DFT results

[WC] diamond cubic Si (Fd-3m): volume per atom = 20.4 Å^3/atom [experimental value: volume = 20.02 Å³/atom (298 K, diffraction)]
[HSE06@PBE] monoclinic Sb2SSeTe (Pm), isolated sheet, 2-layer slab (remark: doubtful): CBM depth below vacuum = 4.23 eV